Computed values

formula & space group & system & theory & atomic volume [Å^3/atom] & measured \\
\hline
Rb$_{3}$KCu$_{2}$Sb$_{2}$ & Pm, No. 6 & -2.4% uniaxial strain along [100] & r²SCAN & 35 & - \\
cubic magnesium silicide & #225 & - & r²SCAN & 21 & volume 21.22 Å³/atom (diffraction) \\
orthorhombic Ca$_{2}$MgTe$_{3}$ & #71 & - & WC & 30 & - \\
trigonal S$_{2}$Se$_{4}$TaTe$_{2}$W$_{3}$ & #156 & P3m1 order with 4% unlike pairs & r2SCAN+D3(BJ) & 21 & - \\
Ca2LaPt2PdGa3 & Amm2 & at 9 GPa & r²SCAN & 19 & - \\
Cs2SrSe2O8 & R-3m & - & r²SCAN & 18 & - \\
cubic Ba$_{2}$O$_{6}$ScSr & #225 & at 4 GPa & OFR2 & 16 & - \\
Zr2HfPdSi4 & Pm & +1.2% uniaxial strain along [100] & MACE-MPA-0 (machine-learned potential) & 17 & - \\
KNaMnH6 & P4/nmm & - & GGA-PBEsol & 12 & - \\
Sn3SeTe2 & I4/mmm & - & mBEEF & 30 & - \\
tetragonal AgGa$_{2}$PSe$_{2}$ & #119 & - & r²SCAN & 23 & - \\
hexagonal strontium chloride & #194 & - & r2SCAN+D3(BJ) & 25 & SrCl2 (Fm-3m): volume 28.30 Å³/atom (diffraction) \\
trigonal Al$_{3}$As$_{2}$InP$_{2}$ & #156 & -0.5% uniaxial strain along [11-20] & HSE & 23 & - \\
tetragonal Al$_{3}$Pt$_{2}$Rh & #123 & - & BEEF-vdW & 14 & - \\
monoclinic Fe$_{3}$Pt & #10 & - & PET-OMat-S (machine-learned potential) & 13 & Fe3Pt (Pm-3m): volume 14.49 Å³/atom (diffraction) \\
rhombohedral Ag$_{2}$MnO$_{6}$Se & #146 & spins parallel & GGA-PBEsol & 12 & - \\
tetragonal Cu$_{3}$NiTi$_{12}$ & #139 & - & HSE12s & 16 & - \\
monoclinic Cu$_{2}$Si$_{2}$Zn & #12 & - & DFT-LDA & 14 & - \\
Ti7CoCu8 & Pmm2 & - & MACE-MPA-0 (machine-learned potential) & 14 & - \\
wolframite-type nickel molybdate & - & spins parallel & GGA-PBEsol & 10 & - \\
carbon dioxide-III & - & - & PET-OMAD-S+D3(BJ) (machine-learned potential) & 15 & CO2 (Pa-3): volume 14.82 Å³/atom (150 K, diffraction) \\
MnCoS2 & P-4m2 & - & r2SCAN+rVV10 & 16 & - \\
tetragonal AlB$_{4}$N$_{5}$ & #82 & - & HSE & 7 & - \\
orthorhombic Si$_{4}$TaTiV$_{2}$ & #25 & - & r²SCAN & 14 & - \\
tetragonal Nb$_{2}$Si$_{2}$V & #127 & - & BLYP & 16 & - \\
monoclinic CoNi$_{4}$Pd & #12 & -3% uniaxial strain along [100] & EAM (force field) & 12 & - \\
monoclinic NbS$_{8}$Ta$_{2}$Ti & #10 & - & HSE06+D3(BJ) & 18 & - \\
Nb2Co3Cu & R-3m & +2% biaxial strain in the (10-10) plane & SevenNet-0 (machine-learned potential) & 13 & - \\
monoclinic Ca$_{5}$Pt$_{4}$ & #12 & +0.75% biaxial strain in the (001) plane & GGA-PBEsol & 23 & - \\
rhombohedral Hf$_{2}$InN & #160 & - & r²SCAN & 17 & - \\
orthorhombic BaPt$_{2}$Si & #59 & - & r²SCAN & 23 & - \\
orthorhombic GeNb$_{2}$Si$_{2}$Ti$_{3}$Zr & #38 & - & PET-MAD-S 1.6 (machine-learned potential) & 17 & - \\